Calculated properties

| Crystal | Symmetry | System | Functional | Remark | Result | experiment |
|---|---|---|---|---|---|---|
| BaNi₂O₃ | Cmmm, No. 65 | - | PBEsol+DMFT | - | largest local d moment surviving at long times in the paramagnet 1.801 Bohr magnetons; maximum instantaneous local moment of a d shell 1.857 Bohr magnetons | - |
| C₆H₂Br₂N₂O | P2₁2₁2₁, No. 19 | at a pressure of 4 GPa | r²SCAN+D3(BJ)-ATM | - | volume 11.8 Å^3/atom | C6H2Br2N2O (P212121) at ambient pressure: volume 13.87 Å³/atom (200 K, diffraction) |
| In2Ga2SSe3 | Pm | -3.6% biaxial strain in the (001) plane | r²SCAN+D3(BJ) | doubtful | electron effective mass 0.27 m0 | - |
| C3H9ClGe | P21/m | - | HSE06+BSE | - | binding energy E_b of the lowest-energy direct exciton 1.930 eV; lowest bright exciton energy 4.896 eV; n_BSE(589 nm) 1.725 | - |
| C12H14N4O6Zn | P-1 | at 0.5 GPa | DSH | - | calculated smallest direct gap 6.146 eV | - |
| In₅Ga₂AlN₈ | P3m1, No. 156 | - | r²SCAN | - | volume 13.9 Å^3/atom | - |
| Nb4V | I4/m | - | GGA-PBEsol | - | calculated energy band gap 0.00 eV | - |
| PbCa₂CuSi₂O₈ | P3̄m1, No. 164 | at the lattice parameters of BaCa₂CuSi₂O₈ | r²SCAN | - | net spin moment 0.07 μB/atom | - |
| ScHfIn₄ | F4̄3m, No. 216 | - | LAK | - | reflectance (589 nm) 61.83 %; real refractive index (589 nm) 4.171; extinction coefficient at 589 nm 4.120; real refractive index (193 nm) 0.690; extinction coefficient at 193 nm 2.567 | - |
| Ru3Ir2Co7 | P3m1 | - | GGA-PBEsol | doubtful: two programs disagree under PBEsol | net spin moment 0.87 μB/atom | - |
| SnPbSSe | P2/m, No. 10 | - | AM05 | - | volume 26.9 Å^3/atom | - |
| CdMg₃Se₂Te₂ | R3m, No. 160 | - | GGA-PBEsol | - | reciprocal of the direction-averaged inverse hole effective mass 0.414 m0 | - |
| MgCu₂SiSe₄ | Pmn2₁, No. 31 | - | GGA-PBEsol | - | reciprocal of the direction-averaged inverse hole effective mass 0.377 m0 | - |
| Mn₇Ni | Pmmm, No. 47 | +4.5% (001) biaxial strain | PBEsol+DMFT | - | largest local d moment surviving at long times in the paramagnet 1.251 Bohr magnetons; maximum instantaneous local moment of a d shell 2.403 Bohr magnetons; mass enhancement m*/m 2.454 | - |
| IrRh₂Co₂Ni₃ | Fmmm, No. 69 | - | SOGGA | - | net spin moment 0.79 μB/atom | - |
| UPd2Ge2 | I4/mmm | - | GGA-PBEsol | - | volume 17.5 Å^3/atom | - |